| crystal | space group | functional | result | experimental value |
|---|---|---|---|---|
| Ti3HC2O2 | P-3m1 | DFT-PBE | formation energy -1.54 eV per atom | - |
| Th₂Ga | I4/mcm, No. 140 | DFT-r2SCAN | volume 27.8 Å³ per atom | volume = 27.75 Å³/atom (diffraction) |
| Mn₂CrGa | Fm3̄m, No. 225 | DFT-PBEsol | volume 11.3 Å³ per atom | - |
| LiScS₂ | R3̄m, No. 166 | PBEsol, quasi-harmonic to first order | mean linear thermal expansion at 300 K by PBEsol 20.0 10⁻⁶/K; mean Grüneisen parameter at 300 K by PBEsol 1.56; thermal expansion along a at 300 K by PBEsol 15.6 10⁻⁶/K; thermal expansion along b at 300 K by PBEsol 15.6 10⁻⁶/K; thermal expansion along c at 300 K by PBEsol 28.6 10⁻⁶/K | - |
| Lu₂O₂(SeO₃) | Cc, No. 9 | r2SCAN+rVV10 | volume 12.7 Å³ per atom | - |
| MnTcO₃ | R3c, No. 161 | r2SCAN+U | density 6.03 g/cm³ | - |
| Li₃CuI₄ | P4̄3m, No. 215 | DFT-r2SCAN | density 3.92 g/cm³; energy above competing phases 18 meV/atom; cohesive energy 2.79 eV/atom | - |
| Zr₃CuH₄ | P4/mmm, No. 123 | DFT-r2SCAN | calculated band gap 0.00 eV | - |